Q: What does r²SCAN+D3(BJ) give for O (P42/mnm, #136) (at 4.5 GPa)?
A: The maximum local spin moment is 0.657 μB.

Task: estimate the PBEsol+U result for CuAgSe4O10 (P-1).
Answer: maximum local spin moment 0.579 μB

Task: estimate the PBEsol+U result for MnSe (Pmc21) (on the lattice of MnS).
Answer: maximum local spin moment 4.296 μB

Task: estimate the DFT-PBEsol result for cesium potassium molybdenum iodide (Cs2KMoI6) (Fm-3m, #225).
Answer: maximum local spin moment 2.335 μB

Q: What does DFT-r2SCAN give for gadolinium copper oxide (GdCuO2) (P63/mmc, #194) (at 1.5 GPa)?
A: The maximum local spin moment is 6.912 μB.

Task: estimate the DFT-HSE06 result for ZrCuSiAs-type CuCeOSe (P4/nmm, #129) (with the lattice vectors of CeCuOTe).
Answer: maximum local spin moment 0.936 μB

Q: What does HISS give for VMoF6 (R-3) (+1.5% uniaxial strain along [11-20])?
A: The maximum local spin moment is 2.038 μB, the elastic strain energy is 0.314 meV/atom and the σ_uniaxial (tensile > 0) is 0.479 GPa.

Q: What does r²SCAN+rVV10 give for NaFePb2O6 (R3)?
A: The maximum local spin moment is 2.232 μB.

Task: estimate the BEEF-vdW result for vanadium selenide (VSe2) (R3m, #160).
Answer: maximum local spin moment 1.030 μB

Task: estimate the DFT-HSE06 result for Ba6CoNi2Ge3 (Cm) (remark: doubtful).
Answer: maximum local spin moment 2.009 μB and ΔE_mix vs. R3m Ba2NiGe and R3m Ba2CoGe 4.234 meV/atom

Q: What does DFT-HSE06 give for MoKCs2BrF5 (I4mm, #107)?
A: The maximum local spin moment is 1.981 μB.

Q: What does PBEsol+U give for silver manganese tin sulfide (Ag2MnSnS4) (I-42m, #121)?
A: The maximum local spin moment is 4.503 μB.

Task: estimate the PBEsol+SOC result for gold chromium sulfide (AuCrS2) (R-3m, #166) (ε_biax = -2% in the (10-10) plane).
Answer: maximum local spin moment 2.839 μB and largest magnitude of the atomic orbital moment μL 0.028 μB

Q: What does PBE0-1/3 give for HoBa2SbO6 (Fm-3m, #225) (ε_biax = -1.5% in the (001) plane) (remark: not the ground state)?
A: The maximum local spin moment is 3.946 μB.

Task: estimate the DFT-HSE06 result for calcium vanadium oxide (Ca2VO3) (Immm, #71).
Answer: maximum local spin moment 2.409 μB

Q: What does DFT-HSE06 give for rubidium osmium fluoride (RbOsF6) (R-3m, #166)?
A: The maximum local spin moment is 1.726 μB.

Q: What does r²SCAN+SOC give for CsNdO2 (R-3m)?
A: The maximum local spin moment is 2.657 μB and the largest magnitude of the atomic orbital moment μL is 0.567 μB.

Task: estimate the TASK result for NiCdC2O6 (R-3, #148) (ε_biax = -2% in the (0001) plane).
Answer: maximum local spin moment 1.725 μB

Task: estimate the DFT-HSE06 result for Mn2Mg2SeTe3 (P-4m2, #115) (with the lattice vectors of Mg2Zn2SeTe3).
Answer: maximum local spin moment 4.580 μB

Q: What does HSE06+D3(BJ) give for zirconium vanadium bromide (ZrVBr6) (P-31m, #162)?
A: The maximum local spin moment is 2.569 μB.

Task: estimate the DFT-r2SCAN result for SrFe2O6 (P-31m) (remark: not the ground state).
Answer: maximum local spin moment 2.384 μB and orientationally averaged effective hole mass (harmonic average) 2.410 m0

Task: estimate the LDA+U result for wolframite WNiO4 (under biaxial strain of +1.5% in the (010) plane, other dimensions fixed) (remark: not the ground state).
Answer: maximum local spin moment 1.781 μB
In experiments on WNiO4 (P2/c), the ordered moment is 2.25 μB (for Ni, by neutron diffraction, on a single crystal).

Q: What does PBEsol+U give for copper manganese indium sulfide (CuMn2InS4) (I-42m, #121) (with the lattice vectors of CuMn2InSe4)?
A: The maximum local spin moment is 4.558 μB.

Task: estimate the r²SCAN+rVV10 result for zinc manganese telluride (ZnMn3Te4) (R3m, #160) (remark: not the ground state).
Answer: maximum local spin moment 4.472 μB

Q: What does HSEsol give for Fr2MnI2Cl4 (I4/mmm) (-0.5% biaxial strain in the (001) plane)?
A: The maximum local spin moment is 3.662 μB, the elastic strain energy is -37.37 meV/atom and the ⟨σ∥⟩ (tension positive) is -0.194 GPa.

Task: estimate the DFT-PBEsol result for Gd2CN2O2 (P-3m1, #164).
Answer: maximum local spin moment 6.773 μB

Q: What does mBEEF give for potassium gold cobalt oxide (K2AuCoO4) (Pm, #6)?
A: The maximum local spin moment is 1.617 μB.

Q: What does DFT-PBEsol give for potassium osmium fluoride (KOsF6) (R-3, #148)?
A: The maximum local spin moment is 1.587 μB.

Q: What does PBEsol+U give for calcium lanthanum vanadium oxide (CaLa2VO6) (R-3, #148)?
A: The maximum local spin moment is 0.946 μB.

Q: What does optB86b-vdW+U+SOC give for molybdenum mercury indium fluoride (MoHgInF6) (P312, #149)?
A: The maximum local spin moment is 0.769 μB and the largest magnitude of the atomic orbital moment μL is 0.055 μB.

Task: estimate the vdW-DF-C09 result for iron gold fluoride (FeAuF6) (R-3, #148) (with the lattice vectors of RuAuF6).
Answer: maximum local spin moment 3.667 μB

Task: estimate the DFT-PBEsol result for cobalt barium iodide (CoBa2I6) (C2/m, #12).
Answer: maximum local spin moment 2.254 μB